DFT results

DFT (r2SCAN) run on MnP-type tungsten monophosphide finished: calculated energy gap = 0.00 eV [experiment: band gap 0 eV (a metal, no gap)]
DFT (r2SCAN) run on ScCuOS [R-3m], (11-20) surface, 3.6 Å film finished: calculated energy gap = 1.49 eV
MS-PBEl run on SrAu2Sn2 [P21/m], (010) surface, 9.2 Å film finished: calculated energy gap = 0.00 eV
hybrid DFT (HSE06) run on Y3Ru2Ni [P4/mmm], (110) surface, 9.5 Å film finished: calculated energy gap = 0.00 eV
r²SCAN-L run on PtNiSi [P4/nmm] finished: calculated energy gap = 0.00 eV [experiment: PtNiSi (P-62m): band gap 0 eV (metallic, no gap)]
DFT (r2SCAN) run on ordered Cs0.5Rb0.5MnBr3 [P-6m2] (remark: not the ground state) finished: calculated energy gap = 2.22 eV
DFT-PBEsol run on Mo2AlC [R3m], (11-20) surface, 4.5 Å film finished: calculated energy gap = 0.00 eV
HSEsol+SOC run on ordered PbS0.2Te0.8 [C2/m], (010) surface, 4.5 Å film finished: calculated energy gap = 1.31 eV
hybrid DFT (HSE06) run on MgAuZn2 [I4/mmm], (100) surface, 4.0 Å film finished: calculated energy gap = 0.00 eV
HSEsol+SOC run on TaSn2 [P6422], (0001) surface, 7.4 Å film finished: calculated energy gap = 0.00 eV
PBEsol+D3(BJ) run on GaBAs2 [P3m1], (11-20) surface, 3.7 Å film finished: calculated energy gap = 1.21 eV
DFT (r2SCAN) run on CsO3Cl [R3m] finished: calculated energy gap = 5.85 eV
HISS+SOC run on KAuCl2 [C2/m] finished: calculated energy gap = 5.46 eV
hybrid DFT (HSE06) run on GaBN2 [P3m1], (11-20) surface, 4.3 Å film finished: calculated energy gap = 2.77 eV
WC run on MgPtZn [F-43m] finished: calculated energy gap = 0.00 eV
optB88-vdW run on Ag6InAu [P4/mmm] finished: calculated energy gap = 0.00 eV
r²SCAN+D3(BJ)+SOC run on Zr4RhGa [I422] finished: calculated energy gap = 0.00 eV
hybrid DFT (HSE06) run on HfAuN [R-3m], (10-11) surface, 12.1 Å film (remark: doubtful: the cells may differ in a second way, such as a distortion that only some of them made, so their differences needn't come from the stated change) finished: calculated energy gap = 0.59 eV
hybrid DFT (HSE06) run on Y2ZnGa3 [P3m1] finished: calculated energy gap = 0.00 eV
hybrid DFT (HSE06) run on Co2PtCu2 [Immm], (110) surface, 6.3 Å film finished: calculated energy gap = 0.00 eV
hybrid DFT (HSE06) run on TiSi3C4 [Cm] finished: calculated energy gap = 2.65 eV
hybrid DFT (HSE06) run on Pb4CdSTe4 [R-3m], (11-20) surface, 6.6 Å film finished: calculated energy gap = 0.71 eV
HSE12s run on SrTaF7 [P21/m], (010) surface, 14.4 Å film finished: calculated energy gap = 8.07 eV
r²SCAN+SOC run on Zn2In3 [P4/mbm], (101) surface, 12.6 Å film finished: calculated energy gap = 0.00 eV